When ordered PbS0.2Te0.8 (I4/mmm) (+2% isotropic strain within the (001) plane) is calculated with GFN1-xTB (tight binding), the elastic strain energy is 17.94 meV atom⁻¹ and the mean in-plane stress σ_∥ (positive = tensile) is 4.844 GPa.

When InGa2AlO6 (R3) (ε_biax = +2.4% in the (0001) plane, all other strains zero) is calculated with revTPSS, the electron band mass is 0.21 mₑ.

When NbMoO5 (Amm2) (-1% uniaxial strain along [001]) is calculated with PBEsol, the average DOS within approximately ±0.2 eV of the Fermi level is 0.298 states/eV per atom, the spin polarization P close to the Fermi level is 28.53 %, the max. atomic spin moment m_s is 0.456 μ_B, the elastic strain energy is 1.011 meV atom⁻¹ and the uniaxial stress (+ tensile, − compressive) is -1.590 GPa.

We ran r2SCAN on MnFeCo2Ni4 (Pmm2) and found that its average DOS within approximately ±0.2 eV of the Fermi level is 0.628 states/eV per atom, its spin polarization P close to the Fermi level is -52.53 % and its max. atomic spin moment m_s is 3.389 μ_B.

When TaO2F (P4_2/mmc) (-1.6% isotropic strain within the (100) plane) is calculated with HSE06@PBE, the calculated VBM–CBM gap is 3.98 eV. When unstrained TaO2F (perovskite-type with empty A site, Pm-3m) is measured, the band gap is 4.1 eV (powder, diffuse reflectance).

When HfZrTiN3 (P3m1) is calculated with PBE (remark: doubtful: it includes the strain energy of another functional's geometry), the heat of formation is -1.70 eV/atom.

When LuCuAsI (P3m1) is calculated with HSE06, the calculated smallest valence-to-conduction band gap at the same k-point is 2.185 eV.

When ordered Ge0.5Si0.5S2 (I-4) (+3% strain along the [001] axis, no transverse cell relaxation) is calculated with PBE, the lowest zone-center optical phonon frequency (negative if imaginary) is 95.90 cm^-1.

When MoReS2Te2 (Imm2) is calculated with r2SCAN, the average DOS within approximately ±0.4 eV of the Fermi level is 0.408 states/eV per atom.

When a sheet of Bi3GaSe3Te3 (at the lattice parameters of Bi3SbSe3Te3) is calculated with HSE06, the ionization energy is 5.89 eV.

We ran PBEsol on TlPbClI2 (P4/mmm) and found that its volume per atom is 42.4 Å³ per atom.

We ran PBE on ordered Sn0.25Si0.75 (P-4m2) (-3% isotropic strain within the (001) plane) and found that its lattice parameter a is 3.939 Å, its lattice parameter c is 5.925 Å, its density ρ is 3.667 g/cm^3, its mean nearest-neighbour distance is 2.422 Å, its shortest center-to-vertex distance in the Sn coordination polyhedron is 2.558 Å and its longest Sn bond length in the first coordination shell is 2.558 Å.